First-principles data

crystal; space group; theory; volume [Å³/atom]; measured
TaCoSi; F-43m; r²SCAN; 14.6; -
MgTi2WN4; P63/mmc; r²SCAN; 9.8; -
ordered PbHf0.75Ti0.25O3; Pc; r²SCAN; 14.0; -
LaPd4Ag; Cmmm; r²SCAN; 18.9; -
Gd2Mn2Ni5Cu3; Cmc21; r²SCAN; 14.5; -
ErHg3; P63/mmc; r²SCAN; 22.8; -
In2(PCl3)(PF6)2; R3; r2SCAN+rVV10; 19.7; -
YThB5; Pc; r²SCAN; 13.1; -
Cu7S3Cl4; I-4m2; r²SCAN; 18.7; -
BiScS3; P21/m; r2SCAN+rVV10; 24.4; -
CrZrV2O6; R3; r²SCAN; 10.8; -
Sn3Sb4; R-3m; vdW-DF3-opt2; 29.9; -
ordered Cd0.75Zn0.25S; P63mc; r2SCAN+rVV10; 23.5; -
TiWCl6; P-31m; r2SCAN+U+rVV10; 24.9; -
Ba3Si4P6; P21/m; r2SCAN+rVV10; 24.0; volume = 23.99 Å³/atom (diffraction)
YCrMoO6; P1; r²SCAN; 12.8; -